Computed values

Compound, Symmetry, System, Functional, Result, measured
layered hexagonal AlN, -, P63/mmc before relaxation, PW91, Hill shear modulus 123.0 GPa; isotropic Young's modulus in the Voigt–Reuss–Hill (VRH) scheme 307.7 GPa; energy difference ΔE with respect to the zincblende phase 97.04 meV per atom; Poisson's ratio from the Hill-averaged bulk and shear moduli 0.251; polycrystalline P-wave velocity 10.39 km s⁻¹, "AlN (P63mc): shear modulus 131 GPa (ceramic, average over several tests, plate impact tests), Poisson's ratio 0.238 (ceramic, hot pressed, 1% porosity), longitudinal speed of sound 10.92 km/s (single crystal, average of measured single-crystal elastic constants); AlN (hexagonal, P63mc): Young's modulus 350 GPa (ceramic)"
Sc₆SnB₂Sb, P4/mmm, -, DFT-PBEsol, mean atomic volume 19.3 Å3/atom, -
ScGeSbTe₄, Cmme, "biaxial ε∥ = +1.6%, (001) plane", DFT (r2SCAN), energy difference ΔE with respect to the unstrained lattice 3.705 meV per atom; avg. in-plane stress (+ = tension) 1.266 GPa, -
ScNbN₂O, Cmmm, "+2% [010] uniaxial strain, lateral dimensions fixed", HSEsol, theoretical minimum direct band gap 2.700 eV, -
gamma-Ca₂SiO₄, Pnma, "biaxial ε∥ = +2.4%, (010) plane", rigid-ion Morse (force field), mean atomic volume 14.2 Å3/atom, unstrained Ca2SiO4 (Pnma): volume 14.02 Å³/atom (diffraction)
Zn₃AlGaO₆, R3m, -, DFT-PBE, hole effective mass (harmonic mean over directions) 1.130 mₑ, -
cubic BaTiO₃, Pm3̄m, "biaxial ε∥ = -2%, (111) plane", WC, theoretical band gap Eg 1.71 eV, "unstrained BaTiO3 (Pm-3m): band gap 3.41 eV (thermal gap from high-temperature equilibrium conductivity (above 600 C), conductivity minimum vs PO2)"
wurtzite GaP, -, -, revPBE+D3(BJ), bulk modulus B0 89 GPa, "GaP (F-43m): bulk modulus 89.8 GPa (adiabatic, ultrasonic)"
WMoAl₁₀, P312, "+3.38% shear, axes [112̄0] and [11̄00]", PBE+rVV10L, DOS within ~0.4 eV of EF 0.188 states/eV per atom, -
MgZn₃O₄, Cm, "biaxial ε∥ = +2.4%, (100) plane", rigid-ion Morse (force field), lowest optical-branch frequency at the BZ center (negative for an imaginary mode) 109.0 cm^-1, -
paraelectric LiNbO₃, R3̄c, -, DFT-PBEsol, relative energy E_rel (reference: R3c structure) 26.47 meV per atom, -
ScInN₂, R3̄m, -, PW91, hole effective mass (harmonic mean over directions) 0.421 mₑ, -
Ba₂ZrTiO₆, Fm3̄m, -, DFT (LDA), theoretical band gap Eg 2.22 eV, "Ba2ZrTiO6 (alloy, Pm-3m): band gap 3.3 eV (diffuse reflectance)"
ZrVCN, P4/mmm, -, PET-MAD-S 1.6 (machine-learned potential), mean atomic volume 11.0 Å3/atom, -
Cd₂SnS₂Te, Imm2, keeping the Pb₂SnS₂Te lattice, AM05, theoretical minimum direct band gap 1.086 eV, -
SiGe5N8, Pm, +0.75% uniaxial strain along [001], mBJ, theoretical minimum direct band gap 3.928 eV, -